Computed values

We ran r2SCAN+rVV10 on LaN3OTh2 (R-3m) and found that its V/N is 16.9 Å³/atom.
When Cu2Nb3O10 (P2_1/c) is calculated with DFT (r2SCAN), the bulk modulus is 178 GPa.
We ran DFT (r2SCAN) on Ti2SnO5 (Cmcm) and found that its calculated E_gap is 1.62 eV.
When Hf4N7Sr3 (P2_1/m) is calculated with DFT (r2SCAN), the mass density is 9.14 g/cm^3, the ΔE vs. competing phases is 32 meV per atom, the cohesive energy per atom is 6.23 eV per atom and the density of states at the Fermi level is 0.13 per eV per atom.
When Ag3BrTe (P2_13) is calculated with r2SCAN+rVV10, the ΔHf is -0.15 eV per atom.
When rhombohedral MoS2 is calculated with r2SCAN+rVV10, the V/N is 18.0 Å³/atom. When MoS2 (R3m) is measured, the volume is 17.68 Å³/atom (diffraction).
We ran r2SCAN+rVV10 on the (010) surface plane of Bi3Mn2S8Sb (Cm) and found that its surface formation energy is 0.63 J m-2.
When BeHgTe8Zn6 (P-42m) is calculated with DFT (r2SCAN), the static dielectric constant for point-charge screening is 11.4.
When a neutral zinc monovacancy (VZn) in H2Na2TeZn (Pmmn) is calculated with r2SCAN+rVV10, the vacancy-induced change in total magnetic moment is 0.00 Bohr magnetons.
We ran DFT (r2SCAN) on the (10-10) surface of YMg3N3 (P63/mmc) and found that its IP is 3.40 eV.
We ran r2SCAN+rVV10 on Mg5Se4Te (I4/m) and found that its V/N is 21.4 Å³/atom.
When H32I7N8O32Tc (P-4) is calculated with HSE06+D3, the calculated E_gap is 4.61 eV.